Calculated properties

Compound  Space group  System  Functional  Result  experiment
titania(B)  C2/m  (001) surface  r2SCAN meta-GGA  IP 7.21 eV  TiO2 (P42/mnm): ionisation energy 7.36 eV (single crystal, (001) face, photoelectron spectroscopy)
MgSc7In23TcS48 (0001)  R3  -  r2SCAN meta-GGA  γ_surf 0.26 J/m^2  -
ordered WSe0.5S1.5  P-6m2  -  HSE06 hybrid DFT  calculated VBM–CBM gap 1.42 eV  -
KTi4N5  R-3m  -  r2SCAN meta-GGA  net magnetic moment μ 0.00 μB per atom  -
NbCuSi  P-62m  -  r2SCAN meta-GGA  density ρ 7.29 g/cc; energy relative to competing phases 122 meV per atom; cohesive energy Ec 5.40 eV/atom; N(EF) 0.95 per eV per atom  -
TcSi23O48  C2  -  r2SCAN meta-GGA  V/N 12.8 Å³ per atom  -
Cu2InAlTe4  I-42m  -  HSE06+D3  enthalpy of formation -0.37 eV/atom  -
BaLa2Ru2Ge2O  P4/nmm  (001) surface  r2SCAN meta-GGA  γ_surf 0.40 J/m^2  -
TbYSb2 (11-24)  P-3m1  -  r2SCAN+rVV10  γ_surf 1.09 J/m^2  -
In2(NH2)S2Cl  Pmmn  -  HSE06+D3  net magnetic moment μ 0.00 μB per atom  -
Ti4Nb3Pt5B15  P3m1  -  r2SCAN meta-GGA  V/N 10.2 Å³ per atom  -
K2MoO(O2)F4  Cmc2_1  -  HSE06 hybrid DFT  calculated smallest valence-to-conduction band separation at the same k-point 4.30 eV; calculated energy gap including spin-orbit interaction 4.30 eV  -
ZnBeSe2  Pmn2_1  -  r2SCAN meta-GGA  enthalpy of formation -0.87 eV/atom  -
SrBeF4  Cmcm  -  HSE06 hybrid DFT  calculated smallest valence-to-conduction band separation at the same k-point 9.97 eV  -
KTcO3  Cmmm  -  r2SCAN meta-GGA  enthalpy of formation -1.77 eV/atom  -
MgGeS2  R-3m  -  r2SCAN meta-GGA  G 47 GPa; elastic modulus (E) 117 GPa  -